Calculated properties

Formula & Space group & Case & Theory & Remark & Result & experiment \\
\hline
W & - & - & PBE & - & density of states within about 0.2 eV of the Fermi level 0.458 states/eV per atom; mean Fermi velocity 8.045 10⁵ m/s & - \\
CaCu5-type LaNi$_5$ & - & 16 GPa & LDA & - & calculated band gap 0.00 eV & LaNi5 (Haucke compound, P6/mmm) at ambient pressure: band gap = 0 eV (a metal, no gap) \\
Gd2Pd3Ge2 & Pmma & - & PBE+U & - & formation energy -0.77 eV per atom & - \\
rutile GeO$_2$ & - & (001)-plane biaxial strain: +2.4%, cell clamped out of plane & PBEsol & without LO-TO splitting & highest zone-center phonon frequency 761 cm⁻¹ & unstrained GeO2 (rutile-type, P42/mnm): highest zone-centre phonon = 873 cm⁻¹ (300 K, micro-Raman spectroscopy) \\
Mn$_3$Sn & P6$_3$/mmc, #194 & opposite spins on successive (0001) layers & PBEsol & - & density of states within about 0.2 eV of the Fermi level 0.666 states/eV per atom; largest spin moment on one atom 1.895 μB; energy relative to the ferromagnetic start -38.11 meV per Mn atom & Mn3Sn (P63/mmc): ordered moment = 3 μB (for Mn, by neutron diffraction) \\
Ta$_3$W$_5$ & Pmmm, #47 & - & EAM (force field) & - & shear modulus (Hill average) 116.6 GPa; Young's modulus (Hill average) 304.6 GPa; Poisson's ratio (Hill average) 0.306; longitudinal speed of sound in a polycrystal 4.764 km/s; transverse speed of sound in a polycrystal 2.520 km/s; elastic Debye temperature 329.3 K & - \\
MgAg$_6$P$_4$ & P-6m2, #187 & - & MACE-MPA-0 (machine-learned potential) & - & bulk modulus 79 GPa & - \\
HfGeO$_4$ & P-4m2, #115 & - & PBE & doubtful & lowest optical phonon at the zone centre (negative if imaginary) 30.63 cm⁻¹; mean electronic relative permittivity 5.879; long-wavelength refractive index (mean over directions) 2.425 & - \\
Ti$_2$NbN$_3$ & P-3m1, #164 & (0001)-plane biaxial strain: +2.4%, cell clamped out of plane & SevenNet-0 (machine-learned potential) & - & energy relative to the unstrained cell 21.15 meV/atom; mean in-plane stress, positive in tension 13.66 GPa & - \\
VOF & P2$_1$/c, #14 & - & revTPSS & doubtful: it includes the strain energy of another functional's geometry & formation energy -2.48 eV per atom & - \\
Pb5C4Ge & R3m & - & MACE-MPA-0 (machine-learned potential) & - & volume 21.0 Å³ per atom & - \\
PtTeSe & P3m1, #156 & - & PBE+D3(BJ) & - & density of states within about 0.2 eV of the Fermi level 0.343 states/eV per atom; mean Fermi velocity 5.452 10⁵ m/s & - \\
alpha-HgI2 & P42/nmc & -2.4% biaxial strain in the (001) plane & PBE+D3(BJ) & - & strain normal to the (001) plane 3.325 % & - \\
NiAs-type BiNi & - & - & PBE & - & volume 19.8 Å³ per atom & - \\
Ca$_2$VPtO$_6$ & C2/m, #12 & - & PBEsol & - & volume 10.9 Å³ per atom & - \\
ZnSO4 & F-43m & - & PBE & - & lattice constant a 7.859 Å; density 2.209 g/cm³; mean distance to the nearest neighbour 1.550 Å; shortest distance from O to its first shell of neighbours 1.474 Å; longest distance from O to its first shell of neighbours 1.474 Å & ZnSO4 (orthorhombic, Pnma): density = 3.8 g/cm³ (298 K) \\